Calculated properties

Nb₅C₂ (space group No. 15) was studied in r²SCAN, where its volume per atom equals 15 Å³ per atom.
Within r²SCAN, Sr6Cd5 (space group Immm) is found to have a volume per atom of 36 Å³ per atom.
Mg₂GaSbN₄ (space group No. 31) was studied in r2SCAN+rVV10, where its volume per atom equals 13 Å³ per atom.
La₄O₄Se₃ (space group No. 38) was studied in HSEsol, where its volume per atom equals 20 Å³ per atom. In the lab, it shows a volume of 21.02 Å³/atom (298 K, diffraction).
Within r²SCAN, Ca₂PCl (space group No. 166) is found to have a volume per atom of 25 Å³ per atom.
Within HSE, Ag2MgGeSe4 (space group I-4) is found to have a volume per atom of 26 Å³ per atom.
Zr₆Pd₇Al₁₆ (space group No. 225) was studied in r2SCAN+rVV10, where its volume per atom equals 16 Å³ per atom.
Within r²SCAN, Mg₁₇Al₁₁Pb (space group No. 8) is found to have a volume per atom of 20 Å³ per atom.
Cs₂RuO₄ (space group No. 62) was studied in r2SCAN+rVV10, where its volume per atom equals 22 Å³ per atom.
Pd₆S (space group No. 123) was studied in r²SCAN, where its volume per atom equals 15 Å³ per atom.
RbCaAs (space group No. 129) was studied in r2SCAN+rVV10, where its volume per atom equals 34 Å³ per atom.
Mg3SeS2 (space group P-3m1) was studied in HSEsol, where its volume per atom equals 18 Å³ per atom.